Compound	Space group	Case	lab value	Theory	Remark	Result
VWS4	Amm2	-	-	BEEF-vdW	-	net moment 0.15 μB per atom
LiGaSn	Fmmm	-	-	DFT (PBEsol)	-	lowest optical phonon at the zone centre (negative if imaginary) 59.07 cm⁻¹; electron-phonon coupling constant λ 0.670; electrons' mean free path at 300 K 6.047 nm
Cs2Na2Mg4SbAs3	I4mm	-	-	DFT (PBEsol)	-	energy of formation -0.61 eV per atom
ordered TiTa0.5Nb1.5	P3m1	on the lattice of Ti2TaW3	-	optB88-vdW	-	calculated band gap 0.00 eV
ordered Mg0.8Zn0.2O	Immm	-	-	DD-PBE0	-	calculated smallest direct gap 6.539 eV
Zn2Hg2SSe3	P3m1	-	-	hybrid DFT (HSE06)	-	energy of formation -0.57 eV per atom
ScTl2InCl6	R3	-	-	DFT (PBEsol)	-	lattice constant a 7.556 Å; density 4.253 g/cm³; mean distance to the nearest neighbour 2.669 Å
Ti4MoWAl6	C2/m	+1.6% uniaxial strain along [010], other dimensions held	-	EAM (force field)	without LO-TO splitting	top optical phonon 285 cm⁻¹
TiPd7	Fm-3m	+3% biaxial strain in the (001) plane	-	GFN1-xTB (tight binding)	-	energy relative to the unstrained cell 9.458 meV/atom; mean in-plane stress, positive in tension 3.149 GPa
Rb4K4Se3S	Pm	-	-	DFT (PBEsol)	-	volume 34.2 Å³ per atom
BaSr2Y	P4/mmm	-	-	DFT (PBEsol)	-	energy of formation 0.15 eV per atom
CsCl-type CaPd	-	-	-	DFT (r2SCAN)	-	density of states within about 0.4 eV of the Fermi level 0.341 states/eV per atom
Zr3GeO8	C2/m	-	-	hybrid DFT (HSE06)	-	calculated smallest direct gap 3.890 eV
Pd2AuZn3	P4/mmm	-	-	hybrid DFT (HSE06)	without LO-TO splitting	top optical phonon 196 cm⁻¹
ordered Mg0.25Zn0.75O	R3m	-	Mg0.25Zn0.75O (alloy, P63mc): band gap 3.83 eV (film, optical absorption)	HSEsol	-	calculated band gap 2.71 eV
indium monoselenide (InSe)	F-43m	-	-	r2SCAN+D4	-	density of states within about 0.2 eV of the Fermi level 0.598 states/eV per atom; mean Fermi velocity 4.779 10⁵ m/s; energy relative to the R3m structure 342.4 meV/atom
WNi2	Immm	-	-	DFT (PBEsol)	without LO-TO splitting	top optical phonon 268 cm⁻¹
Sr2SiF8	C2/m	+1% uniaxial strain along [001]	-	DFT (PBEsol)	-	lowest optical phonon at the zone centre (negative if imaginary) 77.92 cm⁻¹
Hg6SeTe5	Pmm2	-	-	r2SCAN+rVV10	-	energy of formation -0.16 eV per atom
LuRhPt	Imma	-	-	MACE-MPA-0 (machine-learned potential)	-	shear modulus (Hill average) 52.30 GPa; Young's modulus (Hill average) 141.6 GPa; Poisson's ratio (Hill average) 0.353; longitudinal speed of sound in a polycrystal 3.990 km/s; transverse speed of sound in a polycrystal 1.899 km/s; elastic Debye temperature 242.4 K
Sr2In2O5	P4/mmm	-	-	DFT (r2SCAN)	-	lowest optical phonon at the zone centre (negative if imaginary) -79.02 cm⁻¹
platinum disulfide (PtS2)	Fd-3m	-	-	PET-OMAD-S (machine-learned potential)	-	bulk modulus 45 GPa
Rb3K3TeS2Se3	R3	-	-	DD-RSH-CAM+SOC	-	calculated band gap 2.78 eV
YAl2N3	Cmc21	-	-	r2SCAN-L	-	volume 12.4 Å³ per atom
MgCd3S2Se2	R3m	+2% biaxial strain in the (0001) plane, other dimensions held	-	hybrid DFT (HSE06)	without LO-TO splitting	top optical phonon 291 cm⁻¹
Hf3Al2B4	R32	-1.6% uniaxial strain along [1-100]	-	PET-OMAD-S (machine-learned potential)	-	volume 12.2 Å³ per atom
Na2MnGeS4	I-4	-	-	r2SCAN+rVV10	-	energy of formation -1.07 eV per atom
PbSbO2I	I4mm	-	-	hybrid DFT (HSE06)	-	volume 21.5 Å³ per atom
Er2CuAu	Fm-3m	-	-	hybrid DFT (HSE06)	-	volume 21.7 Å³ per atom
Pt3TeS2Se3	Cm	-	-	r2SCAN+rVV10	-	density of states within about 0.2 eV of the Fermi level 0.085 states/eV per atom
ZrSi2	Cmmm	-	ZrSi2 (phase not stated): band gap 0 eV (metallic, no gap)	HSE12s	-	calculated band gap 0.00 eV
Mn2Sn	I4/mmm	-	-	hybrid DFT (HSE06)	doubtful: it relaxed to a cell whose proportions differ from the given one's by over 8%	bulk modulus 68 GPa